Q: What does vdW-DF-cx give for the (100) surface of monoclinic AlNbO$_4$ (d$_{slab}$ = 5.8 Å)?
A: The ionization potential is 7.52 eV.

Q: What does LDA+SOC give for a nanosheet of rhombohedral WS$_2$ (1 layer thick)?
A: The ionization potential is 5.73 eV.
As measured, WS2 (R3m) has an ionisation energy of 5.74 eV (film, 1 layer).

Q: What does DFT (LDA) give for the (11$\bar{2}$0) surface of trigonal ordered Ga$_{0.5}$Al$_{0.5}$N [P3m1] (d$_{slab}$ = 9.5 Å)?
A: The ionization potential is 6.12 eV.

Task: estimate the HSE06@PBE result for the (001) surface of orthorhombic CsI$_3$ [Pnma] (d$_{slab}$ = 5.0 Å).
Answer: ionization potential 6.70 eV

Task: estimate the PW91 result for a (001) thin film of SrTe (about 13 Å thick, with tin in place of the outermost strontium).
Answer: ionization potential 4.48 eV

Q: What does PBE+D3(BJ) give for a nanosheet of CdI2-type HfS$_2$ (N = 4 layers)?
A: The ionization potential is 6.31 eV.

Q: What does PBE0@PBE give for the (0001) surface of α-quartz GeO$_2$ (d$_{slab}$ = 9.5 Å)?
A: The ionization potential is 9.97 eV.

Q: What does WC give for the (11$\bar{2}$0) surface of rhombohedral GaInO$_3$ [R3c] (d$_{slab}$ = 10.5 Å)?
A: The ionization potential is 6.92 eV.